Calculated properties

compound	space group	case	method	remark	result	lab value
LuWO4 (lutetium tungsten oxide)	No. 13	(010) surface plane, 11.0 Å slab	GGA-PBEsol	-	E_vac − E_F 3.7 eV	-
intermetallic CeAu4Zn2(100) slab	No. 139	6.9 Å slab	rVV10	-	electronic DOS in a window of about ±0.2 eV centered on the Fermi energy 1.261 states/eV per atom; spin polarization around the Fermi energy 67.16 %; highest spin magnetic moment among all atomic sites 0.942 μB	-
intermetallic ZrW2	No. 194	-	HISS	-	average volume per atom 18 A^3/atom	ZrW2 (Fd-3m): volume = 18.51 Å³/atom (diffraction)
Ba2Pt4Ga3Sb (barium platinum gallium antimonide)	No. 21	Y dopant on a Ba site (Y_Ba), 1-in-6 replacement	r2SCAN meta-GGA	-	ΔE_sub -0.2 eV	-
BaMg2Zn2Ge2 (barium magnesium zinc germanide)	No. 166	(11-20) surface plane, 6.7 Å slab	r2SCAN meta-GGA	-	surface formation energy 0.6 J/m²	-
intermetallic Ti2AgCu3	No. 156	-	MACE-MPA-0 (machine-learned potential)	-	bulk modulus K 111 GPa	-
CsMgTlCl6	P312	(11-20) surface, 9.9 Å film	r²SCAN+SOC	doubtful: it includes the strain energy of another functional's geometry	surface formation energy 0.2 J/m²	-
UAsS	I4/mmm	(100) surface, 5.7 Å film	GGA-PBEsol	-	electronic DOS in a window of about ±0.2 eV centered on the Fermi energy 2.023 states/eV per atom; spin polarization around the Fermi energy 78.33 %; highest spin magnetic moment among all atomic sites 1.669 μB	-
BiCs4SbO5	No. 8	-	GGA-PBEsol	doubtful: the cell and its end members may not have kept one structure	ΔE_mix vs. Cm Cs4Sb2O5 and Cm Cs4Bi2O5 -2.964 meV atom⁻¹	-
intermetallic MgRuNiAl	No. 216	neutral Mg-on-Ni antisite (Mg_Ni), 32 atoms/cell	HSE06 hybrid DFT	-	electronic DOS in a window of about ±0.4 eV centered on the Fermi energy 0.254 states/eV per atom	-
Ba4Pb2HfO8 (barium lead hafnium oxide)	No. 139	-	SevenNet-0 (machine-learned potential)	-	bulk modulus K 74 GPa	-
Nb2W2STe7	P3m1	Sb substituting for S, 1 in 4	HSE06 hybrid DFT	doubtful: it includes the strain energy of another functional's geometry	ΔE_sub 1.6 eV	-